Computed values

| compound | space group | observed | method | average volume per atom [Å3/atom] |
|---|---|---|---|---|
| copper nickel tungsten oxide Cu2NiWO5 | P2_1/m | - | r²SCAN+U | 13.5 |
| Pr-Rh-Pt compound Pr2RhPt3 | P6_3/mmc | - | r²SCAN | 19.5 |
| Mo2Sb3P2 | Pmmm | - | r²SCAN+rVV10 | 21.2 |
| TaO (tantalum monoxide) | Pm-3m | TaO (Fm-3m): volume = 10.50 Å³/atom (diffraction) | r²SCAN+rVV10 | 12.3 |
| Cs-Ba-Bi compound CsBaBi | F-43m | - | r²SCAN+rVV10 | 53.9 |
| Y-In compound Y3In2 | P4/mbm | - | r²SCAN | 29.0 |
| yttrium copper oxide YCu3O3 | R-3c | - | r²SCAN | 11.3 |
| nickel zirconium selenide NiZrSe5 | P2_1/m | - | r²SCAN+rVV10 | 22.2 |